Q: What does PET-MAD-S 1.6 (machine-learned potential) give for FeB-type HfSi?
A: The formation energy is -0.86 eV per atom.
As measured, it has a formation enthalpy of -142 kJ/mol (298 K).

Task: estimate the GGA-PBE result for ZnNiIn4O8 (zinc nickel indium oxide) in F-43m, cubic.
Answer: magnetic moment 0.14 μB per atom

Task: estimate the MEAM (force field) result for a (111)-oriented surface of L12 PtCu$_3$ (8.6 Å thick film).
Answer: surface energy 1.37 J/m²

Q: What does r2SCAN+D4 give for a neutral H vacancy (site 1 of 2) in CuH$_2$AsO$_4$ in Pna2$_1$ (32-atom simulation cell)?
A: The net spin moment of the cell is 1 μB and the largest spin moment on one atom is 0.293 μB.

Task: estimate the DFT-LDA result for a (11$\bar{2}$0)-oriented surface of YSc$_2$AlN$_4$ in R3m (4.7 Å thick film).
Answer: electron affinity 2.67 eV

Q: What does GGA-PBEsol give for a (11$\bar{2}$0)-oriented surface of PbCdTe$_2$ in R$\bar{3}$m (8.8 Å thick film)?
A: The electron affinity is 4.25 eV.

Task: estimate the GGA-PBEsol result for Sb on the Se site in chalcopyrite AgGaSe$_2$ in I$\bar{4}$2d (6.25% Sb substitution).
Answer: lattice constant a 5.939 Å, lattice constant c 11.23 Å, mean distance from the doped site to its 4 nearest neighbours 2.635 Å and change in volume per atom 1.143 %

Task: estimate the GGA-PBEsol result for Ga$_5$AlP$_6$ in P3m1.
Answer: lattice constant a 3.835 Å and lattice constant c 18.97 Å

Task: estimate the r2SCAN meta-GGA result for HfWO4 in P4/mmm.
Answer: density of states within about 0.4 eV of the Fermi level 0.598 states/eV per atom

Q: What does GGA-PBE give for a (11$\bar{2}$0)-oriented surface of ordered Mg$_{0.25}$Zn$_{0.75}$O in P3m1 (6.5 Å thick film)?
A: The calculated smallest direct gap is 1.829 eV.
When Mg0.25Zn0.75O (alloy, wurtzite, P63mc) is measured, the band gap is 3.8 eV (film, 300 K, optical absorption).

Task: estimate the rev-vdW-DF2 result for a 2D sheet of ordered W$_{0.5}$Mo$_{0.5}$O$_3$ in Pm (2 layers thick) (remark: doubtful).
Answer: ionization energy 7.87 eV

Q: What does GGA-PBE give for Te on the Se site in ordered CdS$_{0.5}$Se$_{0.5}$ in R$\bar{3}$m (1 in every 7 substituted)?
A: The lattice constant a is 3.998 Å, the lattice constant c is 19.62 Å, the mean distance from the doped site to its 6 nearest neighbours is 2.972 Å and the change in volume per atom is 1.754 %.